Compound & Space group & Case & Method & Mean atomic volume [Å³ per atom] & expt. \\
\hline
HfS4Sn & P-3m1 & (0001) biaxial strain, ε = +1.2% & PET-OMat-S+D3(BJ) (machine-learned potential) & 22.4 & - \\
BaNb3O9Sr2 & P-3m1 & - & AM05 & 13.2 & - \\
O3W & Pm-3m & (001) biaxial strain, ε = +0.5% & PET-OMat-S (machine-learned potential) & 14.5 & unstrained O3W (P21/c): volume 13.22 Å³/atom (diffraction) \\
PbSnHf2O6 & P4/mmm & - & MACE-MPA-0 (machine-learned potential) & 14.3 & - \\
CO2 & Fddd & - & PBE+D3 & 8.3 & CO2 (Pa-3): volume 14.82 Å³/atom (150 K, diffraction) \\
KMnCu2F7 & C2/m & - & PBE+U & 14.8 & - \\
PdPtSn2 & Pmn21 & - & DFT (PBEsol) & 19.1 & - \\
C2TaW & C2/m & - & DFT (PBEsol) & 10.6 & - \\
CdO3Zn2 & Cm & - & DFT (PBEsol) & 13.2 & - \\
HfLaNO2 & Pmma & - & r2SCAN meta-GGA & 14.1 & - \\
AlGaO3 & R32 & - & DFT (PBE) & 9.4 & - \\
MgO2Sn & P4mm & - & rVV10 & 18.1 & - \\
HfO4Zr & Pmmn & (001) biaxial strain, ε = -0.8% & DFT (PBE) & 11.2 & - \\
CoSiW2 & F-43m & - & PET-OMat-S (machine-learned potential) & 14.0 & - \\
S3Se5W4 & P3m1 & P3m1 ordering, 15% unlike pairs & PET-OMAD-S+D3(BJ) (machine-learned potential) & 17.9 & - \\
CuAu-ordered AlGaN2 & - & - & DFT (PBE) & 11.2 & - \\